GW (G0W0@PBE) gives ordered W0.5Mo0.5SeTe (P3m1) (at a pressure of 4.5 GPa) (remark: doubtful) a calculated bandgap of 0.68 eV.
GGA-PBEsol gives a two-dimensional (2D) nanosheet of ordered NiSe0.5Te0.5 (+2.4% uniaxial strain along the shortest lattice vector, other dimensions fixed) a density of electronic states g(E) within roughly 0.2 eV on either side of the Fermi level of 0.891 states/eV per atom, an elastic strain energy of 2.348 meV/atom and a uniaxial stress (tension positive) of 1.224 N/m.
DFT-LDA gives HfSi2O6 (C222) (+5.4% [100]/[010] shear strain) a conduction-band effective mass of 0.57 m0.
GGA-PBE predicts that ordered Hf0.75Zr0.25S2 (Pmm2) has a volume of 20.5 Å³/atom.
DFT-LDA predicts that Al (Im-3m) has a volume of 16.4 Å³/atom. When Al (Fm-3m) is measured, the volume is 16.41 Å³/atom (diffraction).
DFT-LDA predicts that open-framework Si (Si24) has a volume of 21.1 Å³/atom. As measured, Si (Fd-3m) has a volume of 20.02 Å³/atom (298 K, diffraction).
GGA-PBE predicts that CrTaC2 (P4/mmm) (remark: without LO-TO splitting) has a highest phonon wavenumber at q = 0 (without LO–TO splitting) of 638 cm⁻¹.
rigid-ion Morse (force field) gives ordered Sn0.5Ge0.5O2 (P321) (at a pressure of 0.5 GPa) a volume of 22.9 Å³/atom.
DFT-LDA gives ordered In0.5Ga0.5P0.75As0.25 (R3m) (+3% strain applied along the [0001] axis) a volume of 23.5 Å³/atom.
HSEsol predicts that TiCdCu2S4 (I-42m) (-2.25% isotropic strain within the (110) plane) has a calculated lowest direct band-gap energy E_dir of 1.824 eV.
HSE predicts that Ag2CsCl3 (Cmcm) has a calculated bandgap of 3.76 eV.
PET-OMat-S (machine-learned potential) predicts that VSi5C5Sn (Cm) has an isotropic shear modulus μ (Hill approximation) of 110.3 GPa, a Young's modulus (Voigt–Reuss–Hill average) of 270.6 GPa, a ν_VRH of 0.226, a longitudinal wave velocity of the polycrystalline aggregate of 8.589 km s⁻¹, an aggregate shear-wave velocity VS of 5.110 km s⁻¹ and a Debye temperature (elastic) of 733.3 K.
r2SCAN+rVV10 predicts that MnSbS3 (R-3) (-1.6% biaxial strain in the (0001) plane) has a harmonic average of the effective mass of holes over crystal directions of 1.803 m0 and a largest atomic spin magnetic moment of 2.941 μB.
HSE predicts that HfSe2 (P2_1/c) has a calculated lowest direct band-gap energy E_dir of 1.560 eV. As measured, HfSe2 (1T, P-3m1) has a smallest direct gap of 2.02 eV (reflectivity).
CHGNet 0.3.0 (machine-learned potential) gives ordered Hf0.5Zr0.5O2 (P4/mmm) a volume of 11.1 Å³/atom.
revTPSS predicts that CoCdO3 (P4/mmm) has a density of electronic states g(E) within roughly 0.2 eV on either side of the Fermi level of 0.484 states/eV per atom, a spin polarisation of the electronic states near the Fermi level of -67.10 % and a largest atomic spin magnetic moment of 1.718 μB.
r²SCAN predicts that NaVCr3O8 (Cm) has a largest atomic spin magnetic moment of 2.760 μB.
optB88-vdW gives AsSb3 (Cm) (remark: doubtful) a density of electronic states g(E) within roughly 0.2 eV on either side of the Fermi level of 0.084 states/eV per atom.
optB88-vdW gives Ag2PbGeTe4 (Ama2) (-2.4% biaxial strain in the (001) plane, other dimensions held) a harmonic average of the effective mass of holes over crystal directions of 0.255 m0.
rigid-ion Morse (force field) predicts that B4 ZnO (+1.5% isotropic strain within the (11-20) plane) has a volume of 11.8 Å³/atom. Experimentally, unstrained ZnO (P63mc) has a volume of 11.90 Å³/atom (298 K, diffraction).
GGA-PBEsol gives AlB2-type YB2 a D_calc of 5.174 g/cm3, a ⟨dNN⟩ of 2.156 Å, an a-axis lattice constant of 3.274 Å, a unit cell dimension c of 3.822 Å and an average nearest-neighbor distance at the 3-coordinate B site of 1.890 Å. Experimentally, YB2 (P6/mmm) has a density of 5.07 g/cm³ (AlB2 type, calculated from lattice constants, X-ray density) and a = 3.298, c = 3.843 Å (hexagonal).
MACE-MPA-0 (machine-learned potential) predicts that ordered CoCuIn0.5Ga0.5 (P-6m2) has a volume of 13.5 Å³/atom.
GGA-PBE predicts that ordered Hf0.5Ti0.5VO4 (Cmm2) has a volume of 10.9 Å³/atom.
r²SCAN gives B20 GaPt (cell parameters taken from PtAl) a ⟨dNN⟩ of 2.585 Å and an average nearest-neighbor distance at the 7-coordinate Ga site of 2.611 Å.
revPBE gives ordered CuIn0.75Al0.25O2 (P2/m) a calculated bandgap of 0.62 eV.
optB88-vdW predicts that ordered W0.5Mo0.5Te2 (Pmn2_1) (+1% biaxial strain in (001), no Poisson relaxation) (remark: doubtful: the cells may differ in a second way, such as a distortion that only some of them made, so their differences needn't come from the stated change) has a density of electronic states g(E) within roughly 0.4 eV on either side of the Fermi level of 0.336 states/eV per atom.
SevenNet-l3i5 (machine-learned potential) gives Li2TaNbSe6 (R3) a volume of 22.6 Å³/atom.
PBE+D3(BJ) gives InGaSeTe (P-3m1) (+2% biaxial strain in the (0001) plane) a minimum optical phonon frequency ω_min at the Γ point (imaginary modes negative) of 19.11 cm⁻¹.
GGA-PBE predicts that a sheet of WMo3S12 (remark: doubtful: it includes the strain energy of another functional's geometry) has a heat of formation of -0.15 eV per atom.
r²SCAN gives diopside (MgCaSi2O6) (+2% biaxial strain in (001), no Poisson relaxation) a calculated lowest direct band-gap energy E_dir of 5.658 eV.
rigid-ion Morse (force field) predicts that ZrGeO4 (Pmn2_1) has a minimum optical phonon frequency ω_min at the Γ point (imaginary modes negative) of 95.38 cm⁻¹.
GGA-PBEsol gives BePb2S2Se (P3m1) a D_calc of 6.860 g/cm3, a ⟨dNN⟩ of 2.591 Å, an a-axis lattice constant of 3.831 Å, a unit cell dimension c of 10.79 Å and an average nearest-neighbor distance at the 6-coordinate Be site of 2.639 Å.